DFT results

Task: estimate the r²SCAN result for AlSb (P42/mnm).
Answer: mean atomic volume 31 Å3/atom
Experimentally, AlSb (F-43m) has a volume of 28.86 Å³/atom (diffraction).

Task: estimate the GGA-PBEsol result for the (100) surface of Rb2PdSe2 (Immm) (3.8 Å film).
Answer: vacuum work function 3.4 eV

Q: What does r2SCAN+rVV10 give for a (110)-oriented surface of Ni2Ge3O8 (C2/m) (4.9 Å thick)?
A: The maximum local spin moment is 1.625 μ_B.

Q: What does TM give for L21 VRu2Ga?
A: The electronic density of states near the Fermi level (within about 0.4 eV) is 0.256 states/eV per atom.

Q: What does r2SCAN+rVV10 give for a (110)-oriented surface of MgVRu2 (P4/mmm) (4.2 Å thick) (remark: doubtful: it includes the strain energy of another functional's geometry)?
A: The surface energy is 2.6 J/m2.

Q: What does r²SCAN give for Hf6PtTe2 (P-62m)?
A: The theoretical bandgap energy is 0.0 eV.

Q: What does r2SCAN+SOC give for a neutral Li-on-As antisite in Li2BaAs2 (I4/mmm) (45-atom cell)?
A: The theoretical largest eigenvalue gap in the neighborhood of the Fermi level is 0.319 eV and the theoretical HOMO-LUMO energy gap ΔE_HL is 0.319 eV.

Task: estimate the r²SCAN result for a (110)-oriented surface of ordered PbSnS1.5Se0.5 (P4mm) (8.8 Å thick).
Answer: E_vac − E_CBM 3.4 eV

Q: What does LDA give for Cu substituting for Zn (next to 4 Al and 8 Zn) in Zn3Al (P4/mmm) (1 in 24) (remark: doubtful: it includes the strain energy of another functional's geometry)?
A: The substitutional energy is -0.4 eV.

Task: estimate the HSE12s result for cobalt replacing copper (Co_Cu) in CaMg2Cu2 (I4/mmm) (1 out of 10).
Answer: electronic density of states near the Fermi level (within about 0.4 eV) 0.406 states/eV per atom

Task: estimate the MACE-MPA-0 (machine-learned potential) result for GeCr2VSe4S2 (P1).
Answer: transverse sound velocity v_t of the polycrystalline aggregate 2.451 km s⁻¹ and Debye temperature from elastic wave velocities 300.0 K

Q: What does r²SCAN give for a neutral missing tin atom (v_Sn) in Mg4Ag3Sn (R-3m) (simulation box of 32 atoms)?
A: The electronic density of states near the Fermi level (within about 0.4 eV) is 0.288 states/eV per atom.